{"formula": "Ta₂O₅", "sg": "No. 59", "case": "-1.5% equibiaxial strain in (100)", "observed": "unstrained Ta2O5 (Pmmm): volume 12.73 Å³/atom (diffraction)", "xc": "DFT-PBEsol", "volume [Å³ per atom]": 13.6}
{"formula": "WSe₃", "sg": "No. 130", "case": "-3% equibiaxial strain in (001)", "xc": "GFN1-xTB (tight binding)", "volume [Å³ per atom]": 26.3}